Calculations on 6H-SiC with DFT (PBEsol) (remark: without LO-TO splitting) yield a top zone-centre optical mode of 936 cm-1. As measured, SiC (3C (zinc blende), F-43m) has a highest zone-centre phonon of 797.5 cm⁻¹ (292 K, FTIR reflectance). With PET-OMat-S (machine-learned potential), we obtain for NiRuAl2 in P4/mmm (remark: without LO-TO splitting) a top zone-centre optical mode of 379 cm-1.